Simulation summary

When CuCo7Nb3Ti (#160) is calculated with vdW-DF3-opt1, the calculated band gap E_g is 0.00 eV. We ran r2SCAN on Co7Pt (Fm-3m) and found that its net spin moment is 1.71 μB/atom. We ran PBEsol on PbZrO3 (Pbam) (+3% biaxial strain in the (001) plane) and found that its mean atomic volume is 14.7 Å³ per atom. As measured, unstrained PbZrO3 (Pbam) has a volume of 14.25 Å³/atom (300 K, diffraction). When Co4RhRuSc2C2 (#139) is calculated with r2SCAN, the density of electronic states g(E) within roughly 0.2 eV on either side of the Fermi level is 0.469 states/eV per atom, the spin polarization around the Fermi energy is 1.94 % and the largest local magnetic moment (spin contribution) is 1.263 μ_B.